DFT results

Formula  Space group  Case  Theory  Result  experiment
triclinic CH3N3O2S  P-1  under 1.5 GPa  RS-DDH  theoretical energy gap 7.30 eV  -
gray As  R-3m  -1.2% biaxial strain in the (0001) plane  r2SCAN+rVV10  cell volume per atom 22.0 A^3/atom  unstrained As (R-3m): volume 21.53 Å³/atom (diffraction)
rhombohedral ordered Na0.8K0.2I  R-3m  in the Na4AgI5 lattice  HSE06  theoretical energy gap 4.86 eV  -
CaZn  Cmcm  -  LDA  N(E) within ~0.4 eV of EF 0.798 states/eV per atom  -